When Ge2Sb2Se2Te3 (Cm, No. 8) ([100] axis strained by +1.5%, remaining dimensions unchanged) is calculated with r2SCAN meta-GGA (remark: doubtful: the gap is so narrow that the bands may be crossed or inverted), the theoretical lowest direct band-gap energy E_dir is 0.191 eV.

When Sc2O2S (P63/mmc, No. 194) (uniaxial [1-100] strain of +1%) is calculated with rSCAN, the theoretical lowest direct band-gap energy E_dir is 3.105 eV.

When cubic AlLaO3 is calculated with DFT (PBEsol), the theoretical lowest direct band-gap energy E_dir is 3.525 eV. When AlLaO3 (perovskite, R-3c) is measured, the band gap is 5.6 eV.

We ran PBE+D3(BJ) on Sn3S2Se4 (C2/m, No. 12) (+1% equibiaxial strain in (100)) and found that its theoretical lowest direct band-gap energy E_dir is 0.658 eV.

When Sb2S3 (C2/m) is calculated with DFT-LDA, the theoretical lowest direct band-gap energy E_dir is 0.419 eV. Experimentally, Sb2S3 (Pnma) has a smallest direct gap of 1.72 eV (single crystal, direct, optical absorption).

We ran revPBE on Sr4Bi2O (I4/mmm, No. 139) and found that its theoretical lowest direct band-gap energy E_dir is 1.105 eV.

We ran HSE06@PBE on HfSi3C4 (P3m1, No. 156) (at 5 GPa) and found that its theoretical lowest direct band-gap energy E_dir is 2.113 eV.

When HfZrNi2Sn2 (R3m, No. 160) (uniaxial [0001] strain of +1%) is calculated with GW (G₀W₀@PBE), the theoretical lowest direct band-gap energy E_dir is 1.136 eV.

When rutile (TiO2) is calculated with HSE06 hybrid DFT, the theoretical lowest direct band-gap energy E_dir is 3.243 eV. As measured, it has a smallest direct gap of 3.2 eV (rutile).

When Y3TaO7 (C2221, No. 20) (+3% equibiaxial strain in (001)) is calculated with HSE06@PBE, the theoretical lowest direct band-gap energy E_dir is 5.650 eV.

We ran DFT (PBE) on KLaHf2O6 (Pmm2, No. 25) and found that its theoretical lowest direct band-gap energy E_dir is 3.725 eV.

When α-quartz SiO2 (P3121, No. 152) (+2% equibiaxial strain in (0001)) is calculated with HSE06@PBE, the theoretical lowest direct band-gap energy E_dir is 7.740 eV. When unstrained SiO2 (P42/mnm) is measured, the optical gap is 8.75 eV (single crystal, 290 K, optical absorption threshold).

When 4H-SnS2 (P63mc, No. 186) (-1.6% equibiaxial strain in (0001)) is calculated with PBE+D3(BJ), the theoretical lowest direct band-gap energy E_dir is 1.439 eV. As measured, unstrained SnS2 (P-3m1) has a smallest direct gap of 2.88 eV (optical measurement).

We ran GW (G₀W₀@PBEsol) on 2H-SiC (P63mc, No. 186) and found that its theoretical lowest direct band-gap energy E_dir is 4.973 eV. In the lab, SiC (cubic, F-43m) shows a smallest direct gap of 6.0 eV (300 K).

We ran HSE06@PBE on MoWSe4 (P-3m1) (-1.2% uniaxial strain along [11-20]) and found that its theoretical lowest direct band-gap energy E_dir is 2.013 eV. Experiment gives unstrained MoWSe4 (alloy, P63/mmc) a smallest direct gap of 1.56 eV (optical absorption at room temperature).

When quartz-type BPO4 (+3% equibiaxial strain in (0001)) is calculated with BLYP+D3, the theoretical lowest direct band-gap energy E_dir is 7.287 eV.

We ran WC on AlSb (F-43m, No. 216) and found that its theoretical lowest direct band-gap energy E_dir is 1.183 eV. When it is measured, the smallest direct gap is 2.3 eV.

We ran DFT (PBE) on CdZnSc4O8 (F-43m, No. 216) and found that its theoretical lowest direct band-gap energy E_dir is 3.143 eV.

We ran r2SCAN meta-GGA on LaYO3 (R-3c) and found that its theoretical lowest direct band-gap energy E_dir is 4.945 eV.

When Ga2AlPAs2 (P3m1, No. 156) (uniaxial [0001] strain of -2.4%) is calculated with GW (G₀W₀@LDA), the theoretical lowest direct band-gap energy E_dir is 1.120 eV.

When ilmenite-type ZnSnO3 (+1.5% equibiaxial strain in (0001)) is calculated with DFT (PBE), the theoretical lowest direct band-gap energy E_dir is 1.461 eV. Experiment gives unstrained ZnSnO3 (R-3) an optical gap of 3.7 eV (at an unstated temperature, by optical absorption).

We ran DFT-LDA on zinc-blende CdS (F-43m, No. 216) and found that its theoretical lowest direct band-gap energy E_dir is 1.138 eV. In experiments on it, the band gap is 2.42 eV (sphalerite, 298 K).

When InAl2P3 (I-4m2, No. 119) is calculated with PBE0@PBE, the theoretical lowest direct band-gap energy E_dir is 3.173 eV.

We ran HSE06@PBE on GeBi2Sb2Te7 (P3m1) (+1.5% shear strain between [1-100] and [0001]) (remark: doubtful: the step to a band edge, which was taken from another method's bands, may not hold here) and found that its theoretical lowest direct band-gap energy E_dir is 0.458 eV.